Calculated properties

At the PBEsol level, WTa3 (Cmmm, orthorhombic) (remark: without LO-TO splitting) shows a highest zone-center phonon of 179 cm-1.
According to PBEsol, AgAlS2 (P-4m2) (at 1.5 GPa) (remark: without LO-TO splitting) has a highest zone-center phonon of 466 cm-1.
At the PET-OMAD-S (machine-learned potential) level, K2LuTlI6 (R3) (remark: without LO-TO splitting) shows a highest zone-center phonon of 112 cm-1.
According to rVV10, MnCoS2 (P-4m2, tetragonal) (remark: without LO-TO splitting) has a highest zone-center phonon of 394 cm-1.
At the PET-OMat-S+D3(BJ) (machine-learned potential) level, MgCd3Ge2O8 (R-3m, rhombohedral) (remark: without LO-TO splitting) shows a highest zone-center phonon of 708 cm-1.
According to BEEF-vdW, NbPt3S8 (P-3m1, trigonal) (remark: doubtful: it relaxed to a cell whose proportions differ from the given one's by over 8%; without LO-TO splitting) has a highest zone-center phonon of 327 cm-1.
At the PBEsol level, NbV2Si (Ama2, orthorhombic) (remark: without LO-TO splitting) shows a highest zone-center phonon of 336 cm-1.
At the r2SCAN+D4 level, BaSrCu2S2F2 (P4mm, tetragonal) (remark: without LO-TO splitting) shows a highest zone-center phonon of 314 cm-1.
According to HSE12, MnCo (Pmma) (at 2 GPa) (remark: without LO-TO splitting) has a highest zone-center phonon of 329 cm-1.
According to r2SCAN+rVV10, PtSBr2 (P21/m, monoclinic) (remark: without LO-TO splitting) has a highest zone-center phonon of 395 cm-1.
According to HSE06+D3(BJ), In4O4I3Br (Cm) (remark: without LO-TO splitting) has a highest zone-center phonon of 624 cm-1.
At the PET-OMAD-S+D3(BJ) (machine-learned potential) level, ordered Al2Se1.5S1.5 (Cm, monoclinic) ([001] axis strained by +1%, remaining dimensions unchanged) (remark: without LO-TO splitting) shows a highest zone-center phonon of 499 cm-1.
At the MACE-MPA-0 (machine-learned potential) level, BiAlPAs (Cc, monoclinic) (remark: without LO-TO splitting) shows a highest zone-center phonon of 331 cm-1.
At the PBEsol level, ordered In0.25Ga0.5Al0.25 (P4/mmm, tetragonal) (remark: without LO-TO splitting) shows a highest zone-center phonon of 197 cm-1.
According to r2SCAN, Ga5PAs3Sb (R3m) (+1.5% uniaxial strain along [11-20]) (remark: without LO-TO splitting) has a highest zone-center phonon of 356 cm-1.
According to rVV10, 2H-SnS2 (P-3m1) (remark: without LO-TO splitting) has a highest zone-center phonon of 313 cm-1. Experimentally, SnS2 (P-3m1) has a highest zone-centre phonon of 339 cm⁻¹ (single crystal, room-temperature far-infrared reflectivity).
At the PET-MAD-S 1.6 (machine-learned potential) level, CsAgPo (P4/nmm, tetragonal) (+3% isotropic strain within the (001) plane) (remark: without LO-TO splitting) shows a highest zone-center phonon of 82 cm-1.
At the PBEsol level, BaAl2Te4 (I422, tetragonal) (remark: without LO-TO splitting) shows a highest zone-center phonon of 343 cm-1.
According to PBEsol, GaAl2SbAs2 (Imm2, orthorhombic) (remark: without LO-TO splitting) has a highest zone-center phonon of 347 cm-1.
At the SevenNet-0 (machine-learned potential) level, ScV2Al4 (I4/mmm, tetragonal) (remark: without LO-TO splitting) shows a highest zone-center phonon of 330 cm-1.
At the Stillinger-Weber (force field) level, CdZn3Se4 (P-4m2) (+0.75% biaxial strain in the (110) plane) (remark: without LO-TO splitting) shows a highest zone-center phonon of 326 cm-1.
According to MACE-MPA-0 (machine-learned potential), ScZnAlO4 (R3m, rhombohedral) (remark: without LO-TO splitting) has a highest zone-center phonon of 665 cm-1.
According to PBEsol, SrScAgTe3 (Cmcm, orthorhombic) (remark: without LO-TO splitting) has a highest zone-center phonon of 211 cm-1.
At the PBEsol level, BaRh2Ga3 (P6/mmm) (remark: without LO-TO splitting) shows a highest zone-center phonon of 219 cm-1.
At the r2SCAN level, Li3Lu2ScTe6 (P-31m) (remark: without LO-TO splitting) shows a highest zone-center phonon of 280 cm-1.
According to PBEsol, LaCuIn (P63/mmc, hexagonal) (remark: without LO-TO splitting) has a highest zone-center phonon of 166 cm-1.
According to PBEsol, ordered Sn0.5Si0.5P (I-42d, tetragonal) (in the ZnSiP2 lattice) (remark: without LO-TO splitting) has a highest zone-center phonon of 581 cm-1.
According to HSE06, MgZrIrIn (F-43m, cubic) (remark: without LO-TO splitting) has a highest zone-center phonon of 298 cm-1.
According to HSE06, lanthanum tantalate (LaTaO4) (I41/amd, tetragonal) (remark: without LO-TO splitting) has a highest zone-center phonon of 914 cm-1. In experiments on LaTaO4 (P21/c), the highest zone-centre phonon is 832 cm⁻¹ (polycrystal, 97.5% dense, infrared reflectivity fit).
According to MACE-MPA-0 (machine-learned potential), MgZn2Hg2Te5 (Imm2) (remark: without LO-TO splitting) has a highest zone-center phonon of 249 cm-1.
At the r2SCAN level, Mg3V2O8 (Cmce) (+1.5% biaxial strain in the (100) plane) (remark: without LO-TO splitting) shows a highest zone-center phonon of 920 cm-1.
At the r2SCAN level, SbB3P2As2 (P3m1, trigonal) (remark: without LO-TO splitting) shows a highest zone-center phonon of 773 cm-1.